Computed values

TM gives ordered Zr2Al0.5Ga0.5 (No. 97) a DOS near EF (about ±0.2 eV) of 1.079 states/eV per atom.
DFT (PBEsol) predicts that CaBiO2I (No. 63) has a compression modulus of 45 GPa.
hybrid DFT (HSE06) gives MgTa2O6 (Imm2) a calculated bandgap energy of 4.5 eV. Measurements on MgTa2O6 (P42/mnm) find a band gap of 4.28 eV (absorption edge in optical transmission).
DD-r2SCANH predicts that Cd2Be2S3Se (R3m) has a calculated minimum direct band gap of 3.193 eV.
MACE-MPA-0+D3(BJ) (machine-learned potential) predicts that AgInSnTe3Se (P1) has a compression modulus of 30 GPa.
vdW-DF-C09 gives CsBrF2 (No. 166) ((0001) biaxial strain, ε = +0.75%) a volume of 23 Å3/atom.
hybrid DFT (HSE06) predicts that TaTiMo2 (No. 12) (at the lattice parameters of TaWMo2) has a DOS near EF (about ±0.2 eV) of 0.883 states/eV per atom and an average electron speed at the Fermi level of 5.221 10⁵ m/s.
DFT (r2SCAN) gives PbCdSe2 (No. 166) (-1% strain applied along the [0001] axis) an average transverse strain of 0.341 %.
SevenNet-0 (machine-learned potential) gives W2Mo3 (I4/mmm) a ΔHf of 0.0 eV atom⁻¹.
DFT (r2SCAN) gives PtPdSi (No. 129) a ΔHf of -0.6 eV atom⁻¹.
hybrid DFT (HSE06) gives ScTiO (No. 129) a volume of 13 Å3/atom.
hybrid DFT (HSE06) predicts that ZnO (No. 186) ((11-20) biaxial strain, ε = +1%) has a calculated minimum direct band gap of 2.349 eV, an E(ε) − E(0) of 1.554 meV per atom and an average in-plane stress (tensile positive) of 2.106 GPa. Measurements on unstrained ZnO (wurtzite, P63mc) find a band gap of 3.2 eV.